Calculated properties

Fe₂SeI₄ (C2) by r2SCAN => volume per atom 38.5 Å³/atom
ScZr₇Co₁₆In₈ (I4mm) by r2SCAN => volume per atom 15.6 Å³/atom
GaI₃ (I222) by r²SCAN+D4 => volume per atom 42.1 Å³/atom [expt.: GaI3 (P21/c): volume 41.08 Å³/atom (diffraction)]
Sc2ZrGe2 (P4/mbm) by r2SCAN => volume per atom 19.9 Å³/atom
W₂O₅F (P4/mmm) by PBE => volume per atom 14.3 Å³/atom
LiBC (P6₃/mmc) by r²SCAN+rVV10 => volume per atom 7.5 Å³/atom
Ni₅SnSiP₃ (Cmc2₁) by r2SCAN => volume per atom 13.1 Å³/atom
MnFe₃ (P6₃/mmc) by PBE => volume per atom 10.7 Å³/atom
KNi₂TeO₆ (Ama2) by r²SCAN+rVV10 => volume per atom 14.4 Å³/atom
Mo2Ir (Cmcm) by r²SCAN+rVV10 => volume per atom 15.1 Å³/atom
KLiPtSe3 (C2/m) by vdW-DF-cx => volume per atom 26.3 Å³/atom
LiHgVO₄ (I2₁2₁2₁) by r2SCAN => volume per atom 12.9 Å³/atom